| Crystal | Space group | System | Functional | Remark | Mean atomic volume [A^3/atom] | experiment |
|---|---|---|---|---|---|---|
| ordered Mo$_{0.375}$W$_{0.625}$ | No. 229 | - | MACE-MPA-0 (machine-learned potential) | - | 15.9 | - |
| LaY2Co2B2C3 | I4/mmm | - | GGA-PBEsol | - | 13.1 | - |
| Al1 Cu1 Zr1 | No. 74 | [010] axis strained uniaxially by +3% | PET-OMAD-S (machine-learned potential) | - | 16.1 | - |
| P1 Si1 Sn2 Te2 | No. 115 | - | optB88-vdW | - | 27.2 | - |
| rocksalt indium phosphide | No. 225 | - | r2SCAN+D3(BJ) | - | 20.3 | InP (F-43m): volume = 25.41 Å³/atom (diffraction) |
| Na4Al3Ge | Pmm2 | - | GGA-PBEsol | - | 22.4 | - |
| Cr1 Nb6 | No. 12 | - | GGA-PBEsol | - | 16.6 | - |
| Cd2 Hg2 Mg1 Te5 | No. 44 | +4.5% isotropic strain within the (001) plane | GGA-PBEsol | - | 34.9 | - |
| TiNi2Al | Fm-3m | - | r2SCAN meta-GGA | - | 12.5 | - |
| Ba1 Bi1 Cd1 Na1 | No. 216 | - | GGA-PBEsol | doubtful: two programs disagree under PBEsol | 32.6 | - |
| GeSe | P63/mmc | - | rMS-RPBEl | - | 22.8 | GeSe (Pnma): volume = 22.57 Å³/atom (diffraction) |
| Mg2 Ni3 Pt3 | No. 47 | - | r2SCAN meta-GGA | - | 13.6 | - |
| La1 Pt2 Sn2 | No. 129 | - | r2SCAN meta-GGA | - | 22.8 | - |
| thallium cobalt trichloride | No. 194 | parallel (FM) spin order | WC | - | 22.5 | - |
| Ir1 S2 Tl1 | No. 194 | - | DFT-LDA | - | 19.4 | - |
| B2 In3 P5 | No. 123 | - | GGA-PBEsol | - | 16.6 | - |